Simulation summary

Mn5O8 [C2/m], -2.4% uniaxial strain along [010] | GGA-PBEsol (remark: doubtful: this method may have relaxed the cell to another structure than the given one) | lattice constant a 9.640 angstrom | b lattice parameter 5.522 angstrom | lattice constant c 4.887 angstrom | crystallographic density D$_{x}$ 5.210 g/cm^3 | mean NN distance 1.881 angstrom | shortest O nearest-neighbour distance 1.849 angstrom; vs measured: Mn5O8 (C2/m): a = 10.34, b = 5.72, c = 4.85 Å (powder X-ray diffraction, on the paper's own axes); unstrained Mn5O8 (monoclinic, C2/m): density 4.85 g/cm³ (293 K)
monoclinic CoO$_{10}$P$_{2}$V$_{2}$ [P2$_{1}$/c, No. 14] | PBE+U | lattice constant a 6.442 angstrom | b lattice parameter 7.450 angstrom | lattice constant c 7.372 angstrom | β angle of the conventional unit cell 90.10 °; vs measured: a = 6.31, b = 7.273, c = 7.432 Å (single crystal, single-crystal X-ray diffraction, on the paper's own axes)
orthorhombic BaO$_{3}$Ti, +2% biaxial strain in the (100) plane | GGA-PBEsol | lattice constant a 3.909 angstrom | b lattice parameter 5.798 angstrom | lattice constant c 5.821 angstrom | crystallographic density D$_{x}$ 5.871 g/cm^3 | mean NN distance 2.056 angstrom | shortest O nearest-neighbour distance 1.848 angstrom; vs measured: BaO3Ti (Amm2): a = 3.99, b = 5.669, c = 5.682 Å (diffraction, on the paper's own axes); unstrained BaO3Ti (phase not stated): density 6.017 g/cm³ (annealed commercial powder, X-ray diffraction)
Nb4AlC3 [P63/mmc], -1.5% uniaxial strain along [1-100] | GGA-PBEsol | lattice constant a 3.087 angstrom | lattice constant c 24.23 angstrom | crystallographic density D$_{x}$ 7.150 g/cm^3 | mean NN distance 2.255 angstrom | shortest C nearest-neighbour distance 2.134 angstrom | maximum first-shell bond length around carbon 2.236 angstrom; vs measured: unstrained Nb4AlC3 (P63/mmc): a = 3.13, c = 24.12 Å, density 6.98 g/cm³
trigonal ordered In$_{0.75}$Ga$_{0.25}$Se$_{0.75}$S$_{0.25}$ [P3m1, No. 156], -0.5% biaxial strain in the (0001) plane | PBE+D3(BJ) | lattice constant a 3.909 angstrom | lattice constant c 16.48 angstrom | crystallographic density D$_{x}$ 5.202 g/cm^3 | mean NN distance 2.582 angstrom | shortest In nearest-neighbour distance 2.545 angstrom | maximum first-shell bond length around indium 2.796 angstrom
filled skutterudite Co$_{4}$LaP$_{12}$ | GGA-PBE | lattice constant a 7.823 angstrom
monoclinic ordered PtS$_{0.5}$Se$_{1.5}$ [Cm, No. 8], +1.6% biaxial strain in the (100) plane | PBE+D3(BJ) | lattice constant a 11.41 angstrom | b lattice parameter 3.783 angstrom | lattice constant c 6.551 angstrom | crystallographic density D$_{x}$ 9.438 g/cm^3 | mean NN distance 2.483 angstrom | shortest S nearest-neighbour distance 2.433 angstrom
SnGeSi2O8 [C2] | r²SCAN | lattice constant a 7.114 angstrom | b lattice parameter 7.090 angstrom | lattice constant c 7.184 angstrom | crystallographic density D$_{x}$ 3.442 g/cm^3 | mean NN distance 1.660 angstrom | β angle of the conventional unit cell 90.12 °
VWO5 [I4mm], at 6 GPa | GGA-PBE | lattice constant a 5.103 angstrom | lattice constant c 8.693 angstrom | crystallographic density D$_{x}$ 4.618 g/cm^3 | mean NN distance 1.803 angstrom | shortest V nearest-neighbour distance 1.768 angstrom | maximum first-shell bond length around vanadium 1.821 angstrom
trigonal Al$_{2}$CGeMg [P3m1, No. 156], -2.4% uniaxial strain along [0001] | r²SCAN | lattice constant a 3.765 angstrom | lattice constant c 6.144 angstrom | crystallographic density D$_{x}$ 3.586 g/cm^3 | mean NN distance 2.266 angstrom | shortest Mg nearest-neighbour distance 2.668 angstrom | maximum first-shell bond length around magnesium 2.903 angstrom
orthorhombic ordered Si$_{0.5}$Ge$_{0.5}$O$_{2}$ [Cmmm, No. 65], +3% uniaxial strain along [001] | GGA-PBE | lattice constant a 6.059 angstrom | b lattice parameter 6.148 angstrom | lattice constant c 2.885 angstrom | crystallographic density D$_{x}$ 5.090 g/cm^3 | mean NN distance 1.828 angstrom | shortest O nearest-neighbour distance 1.796 angstrom
orthorhombic NiPdZn$_{2}$ [Pmmm, No. 47] | GGA-PBE | lattice constant a 2.829 angstrom | b lattice parameter 3.324 angstrom | lattice constant c 5.650 angstrom | crystallographic density D$_{x}$ 9.248 g/cm^3 | mean NN distance 2.576 angstrom | shortest Pd nearest-neighbour distance 2.650 angstrom
SnGeO4 [Pmn21] | GGA-PBE | lattice constant a 3.093 angstrom | b lattice parameter 9.342 angstrom | lattice constant c 4.633 angstrom | crystallographic density D$_{x}$ 6.335 g/cm^3 | mean NN distance 1.963 angstrom
orthorhombic O$_{2}$Si [Ima2, No. 46], -0.75% uniaxial strain along [100] | GGA-PBEsol | lattice constant a 9.756 angstrom | b lattice parameter 8.689 angstrom | lattice constant c 5.157 angstrom | crystallographic density D$_{x}$ 1.826 g/cm^3 | mean NN distance 1.615 angstrom | shortest O nearest-neighbour distance 1.609 angstrom; vs measured: unstrained O2Si (tridymite, orthorhombic): density 2.27 g/cm³
YMo4N5 [P4/mmm], -3% uniaxial strain along [001] | GGA-PBEsol | lattice constant a 7.411 angstrom | lattice constant c 3.175 angstrom | crystallographic density D$_{x}$ 5.168 g/cm^3 | mean NN distance 1.924 angstrom | shortest Mo nearest-neighbour distance 1.875 angstrom | maximum first-shell bond length around molybdenum 1.941 angstrom
SnSi7 [P21/m], +0.8% uniaxial strain along [001] | LDA | lattice constant a 6.805 angstrom | b lattice parameter 3.857 angstrom | lattice constant c 13.17 angstrom | crystallographic density D$_{x}$ 3.078 g/cm^3 | mean NN distance 2.371 angstrom | shortest Sn nearest-neighbour distance 2.491 angstrom
zinc-blende CdTe [F-43m], -3% uniaxial strain along [111] | GGA-PBE | lattice constant a 6.591 angstrom | crystallographic density D$_{x}$ 5.574 g/cm^3 | mean NN distance 2.837 angstrom | shortest Te nearest-neighbour distance 2.837 angstrom | maximum first-shell bond length around tellurium 2.860 angstrom | ⟨ε$_{⊥}$⟩ 0.856 %; vs measured: unstrained CdTe (F-43m): density 5.86 g/cm³ (300 K); unstrained CdTe (zincblende, F-43m): a = 6.481 Å (300 K)
orthorhombic NbO$_{8}$TiV$_{2}$ [Cmmm, No. 65], +1.2% biaxial strain in the (100) plane | r²SCAN | lattice constant a 6.497 angstrom | b lattice parameter 6.626 angstrom | lattice constant c 5.990 angstrom | crystallographic density D$_{x}$ 4.774 g/cm^3 | mean NN distance 1.962 angstrom | shortest Ti nearest-neighbour distance 1.953 angstrom
NbVWS8 [Cm] | r2SCAN+D3(BJ) | lattice constant a 22.76 angstrom | b lattice parameter 4.465 angstrom | lattice constant c 5.856 angstrom | crystallographic density D$_{x}$ 3.260 g/cm^3 | mean NN distance 2.192 angstrom | β angle of the conventional unit cell 90.28 °
orthorhombic ordered Hg$_{0.25}$Zn$_{0.75}$Te [Amm2, No. 38], -3% uniaxial strain along [010] | GGA-PBEsol | lattice constant a 4.373 angstrom | b lattice parameter 8.480 angstrom | lattice constant c 12.58 angstrom | crystallographic density D$_{x}$ 6.458 g/cm^3 | mean NN distance 2.638 angstrom | shortest Hg nearest-neighbour distance 2.765 angstrom
Bi8Te9 [R-3m] | PBE+D3(BJ) | lattice constant a 4.411 angstrom | lattice constant c 102.0 angstrom | crystallographic density D$_{x}$ 8.171 g/cm^3 | mean NN distance 3.102 angstrom | shortest Bi nearest-neighbour distance 3.056 angstrom | maximum first-shell bond length around bismuth 3.251 angstrom; vs measured: a = 4.41, c = 103 Å
Ca3FeAl2Si3 [P63/mmc] | GGA-PBE | lattice constant a 4.135 angstrom | lattice constant c 26.30 angstrom
NbWCN [Pmm2], -3% biaxial strain in the (010) plane | GGA-PBEsol | lattice constant a 2.754 angstrom | b lattice parameter 2.979 angstrom | lattice constant c 4.924 angstrom | crystallographic density D$_{x}$ 12.45 g/cm^3 | mean NN distance 2.142 angstrom | shortest N nearest-neighbour distance 2.174 angstrom
monoclinic Co$_{3}$NiSi$_{8}$ [C2/m, No. 12], +1.6% biaxial strain in the (100) plane | GGA-PBE | lattice constant a 12.47 angstrom | b lattice parameter 3.855 angstrom | lattice constant c 6.675 angstrom | crystallographic density D$_{x}$ 4.841 g/cm^3 | mean NN distance 2.319 angstrom | shortest Co nearest-neighbour distance 2.303 angstrom
orthorhombic Ge$_{4}$TiV [F222, No. 22] | GGA-PBE | lattice constant a 4.984 angstrom | b lattice parameter 8.554 angstrom | lattice constant c 8.724 angstrom | crystallographic density D$_{x}$ 6.954 g/cm^3 | mean NN distance 2.608 angstrom | shortest Ti nearest-neighbour distance 2.606 angstrom
Ti2V2Si3Ge [Pmm2], -1.5% uniaxial strain along [001] | GGA-PBEsol | lattice constant a 3.492 angstrom | b lattice parameter 4.291 angstrom | lattice constant c 7.300 angstrom | crystallographic density D$_{x}$ 5.382 g/cm^3 | mean NN distance 2.489 angstrom | shortest Ti nearest-neighbour distance 2.521 angstrom
beta-TaNO [P21/c], -4.5% biaxial strain in the (001) plane | GGA-PBE | lattice constant a 4.783 angstrom | b lattice parameter 4.838 angstrom | lattice constant c 5.398 angstrom | crystallographic density D$_{x}$ 11.31 g/cm^3 | mean NN distance 1.976 angstrom | shortest O nearest-neighbour distance 1.955 angstrom; vs measured: TaNO (P21/c): a = 4.968, b = 5.037, c = 5.185 Å (powder, on the paper's own axes)
hexagonal BGaN$_{2}$ [P$\bar{6}$m2, No. 187] | r2SCAN+rVV10 | lattice constant a 2.926 angstrom | crystallographic density D$_{x}$ 3.603 g/cm^3 | mean NN distance 1.689 angstrom
tetragonal Ruddlesden-Popper Hf$_{2}$O$_{7}$Sr$_{3}$, at 1.5 GPa | r²SCAN | lattice constant a 4.082 angstrom | lattice constant c 20.83 angstrom | crystallographic density D$_{x}$ 7.002 g/cm^3 | mean NN distance 2.177 angstrom
trigonal Ag$_{2}$BiCu$_{7}$Sn$_{2}$ [P3m1, No. 156] | GGA-PBE | lattice constant a 4.511 angstrom | lattice constant c 11.15 angstrom | crystallographic density D$_{x}$ 9.354 g/cm^3 | mean NN distance 2.689 angstrom
rhombohedral MgO$_{3}$Sn [R32, No. 155], +2.4% uniaxial strain along [11-20] | GGA-PBEsol | lattice constant a 5.257 angstrom | lattice constant c 14.11 angstrom | crystallographic density D$_{x}$ 5.549 g/cm^3 | mean NN distance 2.047 angstrom | shortest O nearest-neighbour distance 2.041 angstrom | maximum first-shell bond length around oxygen 2.238 angstrom
trigonal Cr$_{5}$I$_{4}$P$_{4}$ [P3m1, No. 156] | GGA-PBEsol | lattice constant a 7.282 angstrom | lattice constant c 5.868 angstrom | crystallographic density D$_{x}$ 5.494 g/cm^3 | mean NN distance 2.449 angstrom | shortest Cr nearest-neighbour distance 2.308 angstrom | maximum first-shell bond length around chromium 2.752 angstrom